We ran r²SCAN on B2 CuY and found that its lattice constant a is 3.463 Å. Experimentally, it has a = 3.477 Å (300 K).

When polar orthorhombic (Pca21) HfO2 with Ce on 12.5% of the cation sites, with the dopants filling adjacent cation planes in turn, normal to the polar phase's a axis (stress-free, Hf28Ce4O64 cell) is calculated with HSE06 (remark: not checked against measurements), the lattice constant a is 5.288 Å, the lattice constant b is 5.085 Å and the lattice constant c is 5.110 Å.

We ran RPBE on nickel monoaluminide (Pm-3m, cubic) and found that its lattice constant a is 2.916 Å. In the lab, it shows a = 2.88 Å.

When layered hexagonal phase of AlN containing zinc at 12.5% and zirconium at 12.5% of the cation sites, constrained to stay flat (σ = 0, single SQS configuration, Al36Zn6Zr6N48) is calculated with PBEsol (remark: not checked against measurements), the lattice constant a is 3.373 Å and the lattice constant c is 4.306 Å.